compound  symmetry  system  theory  remark  result  experimental value
C15 NbCo2  -  copper substituting for niobium, sublattice concentration 1/8  PBEsol  -  density of states within about 0.4 eV of the Fermi energy 1.434 states/eV per atom; spin polarization near the Fermi level -8.98 %; total spin magnetic moment of the cell 4.12 μ_B; maximum site-projected spin moment 0.279 μ_B  -
Nb2WGe6  C222, No. 21  -  HSE06  -  density of states within about 0.4 eV of the Fermi energy 0.248 states/eV per atom; arithmetic mean of the Voigt and Reuss shear moduli 130.9 GPa; VRH Young's modulus 314.0 GPa; highest zone-center phonon frequency of the computed cell 275.2 cm-1; polycrystalline Poisson's ratio ν (Hill average) 0.199; aggregate compressional wave velocity V_P 6.052 km/s  -
NbMo2Pt2Si6  Cm, No. 8  -  HSE06  -  density of states within about 0.4 eV of the Fermi energy 0.351 states/eV per atom  -
Ca2HfIr3  P63/mmc, No. 194  neutral hafnium vacancy, 36-atom simulation cell  HSE06  -  density of states within about 0.4 eV of the Fermi energy 0.446 states/eV per atom  -
BaMgIn3  I-4m2  -  PBEsol  -  density of states within about 0.4 eV of the Fermi energy 0.331 states/eV per atom  -
BaMgAgGa  R3m, No. 160  neutral xenon at an interstitial site, 32-atom simulation cell  BEEF-vdW  -  density of states within about 0.4 eV of the Fermi energy 0.591 states/eV per atom  -
Sr12Y6CdAg11  Amm2  -  HSE06  -  density of states within about 0.4 eV of the Fermi energy 0.710 states/eV per atom  -
alpha-tin monoxide  -  thallium substituting for tin, dopant: Tl, 12.5%  rVV10  -  density of states within about 0.4 eV of the Fermi energy 0.135 states/eV per atom  -
Nb3Au  Pm-3n, No. 223  -  r2SCAN+rVV10  -  density of states within about 0.4 eV of the Fermi energy 1.137 states/eV per atom  -
VSi2  P3212  Pb substituting for V, 1 in 9  r2SCAN+SOC  -  density of states within about 0.4 eV of the Fermi energy 0.417 states/eV per atom  -
Hf2NbTe6  -  atomically thin sheet  optB88-vdW  -  density of states within about 0.4 eV of the Fermi energy 0.511 states/eV per atom  -
ScTi2NbC4  Imma, No. 74  -  PBEsol  -  density of states within about 0.4 eV of the Fermi energy 0.179 states/eV per atom; highest zone-center phonon frequency of the computed cell 764.3 cm-1  -
WRh3  P63/mmc, No. 194  lanthanum substituting for tungsten, sublattice concentration 1/6  vdW-DF3-opt1  -  density of states within about 0.4 eV of the Fermi energy 0.735 states/eV per atom  -
BaCoSi  P4/nmm, No. 129  -  r2SCAN  -  density of states within about 0.4 eV of the Fermi energy 0.553 states/eV per atom; spin polarization near the Fermi level -10.63 %; maximum site-projected spin moment 0.035 μ_B  -
La2RhCo3As4  C222, No. 21  bismuth substituting for arsenic (site 1 of 3), sublattice concentration 1/12  AM05  -  density of states within about 0.4 eV of the Fermi energy 0.693 states/eV per atom; spin polarization near the Fermi level -0.78 %; total spin magnetic moment of the cell 3.293 μ_B; maximum site-projected spin moment 0.963 μ_B  -
CrAl3  I4/mmm, No. 139  tungsten substituting for chromium, sublattice concentration 1/8  HSE06  -  density of states within about 0.4 eV of the Fermi energy 0.216 states/eV per atom; spin polarization near the Fermi level -8.52 %; total spin magnetic moment of the cell 1.388 μ_B; maximum site-projected spin moment 3.564 μ_B  -
ordered Sr3Al0.5Ga0.5O  Fm-3m, No. 225  -  HSE12  -  density of states within about 0.4 eV of the Fermi energy 0.552 states/eV per atom; highest zone-center phonon frequency of the computed cell 295.7 cm-1  -
V6AlFeN2  Amm2  -  AM05  -  density of states within about 0.4 eV of the Fermi energy 0.894 states/eV per atom  -
YbCu4In  F-43m  -  PBEsol  doubtful: the average over energy may be far from the value at the Fermi level itself, and can even change the other way  density of states within about 0.4 eV of the Fermi energy 1.798 states/eV per atom  -
Hf2Ta5C7  R-3m  W substituting for Ta (site 1 of 3), 5% W  r2SCAN  -  density of states within about 0.4 eV of the Fermi energy 0.267 states/eV per atom  -
Cr2FeAl  F-43m, No. 216  neutral chromium vacancy (next to 4 Cr and 4 Fe), 32-atom simulation cell  v2-sregTM  doubtful  density of states within about 0.4 eV of the Fermi energy 0.754 states/eV per atom; spin polarization near the Fermi level -75.40 %; total spin magnetic moment of the cell 13.97 μ_B; maximum site-projected spin moment 2.139 μ_B  -
T′-phase lanthanum cuprate  -  -  r2SCAN  -  density of states within about 0.4 eV of the Fermi energy 0.143 states/eV per atom  -
L10 CoPt  P4/mmm  -  PBEsol  -  density of states within about 0.4 eV of the Fermi energy 1.169 states/eV per atom; spin polarization near the Fermi level -54.20 %; maximum site-projected spin moment 1.884 μ_B  ordered moment = 1.7 μB (for Co, on a powder)
CaAg2GaS4  I-42m, No. 121  tellurium substituting for sulfur, sublattice concentration 1/16  HSE06  -  density of states within about 0.4 eV of the Fermi energy 0.151 states/eV per atom  -
Co2Al5  P63/mmc, No. 194  iridium substituting for cobalt (12-fold site), sublattice concentration 1/8  mBEEF  -  density of states within about 0.4 eV of the Fermi energy 0.248 states/eV per atom  -
Ti3Nb13  Amm2, No. 38  -  HSE06  -  density of states within about 0.4 eV of the Fermi energy 1.218 states/eV per atom  -
perovskite LaNiO3  R-3c, No. 167  -  LDA+U  -  density of states within about 0.4 eV of the Fermi energy 0.260 states/eV per atom  -
ordered LaAu2Ga1.5Al0.5  C222, No. 21  zinc substituting for gold (site 2 of 3), sublattice concentration 1/12  vdW-DF-cx  -  density of states within about 0.4 eV of the Fermi energy 0.497 states/eV per atom  -
Hf11CdSi8  I4/m, No. 87  -  LAK  -  density of states within about 0.4 eV of the Fermi energy 0.458 states/eV per atom  -
CaZnIn  P31m, No. 157  neutral indium vacancy (next to 6 Ca and 3 Zn), 27-atom simulation cell  LDA  -  density of states within about 0.4 eV of the Fermi energy 0.555 states/eV per atom  -
Ca4Au5Si3  Cm, No. 8  neutral silicon vacancy (site 1 of 3), 36-atom simulation cell  HSE06  -  density of states within about 0.4 eV of the Fermi energy 0.281 states/eV per atom  -
HfTa4Nb2C7  P-1, No. 2  -  PBEsol  -  density of states within about 0.4 eV of the Fermi energy 0.302 states/eV per atom  -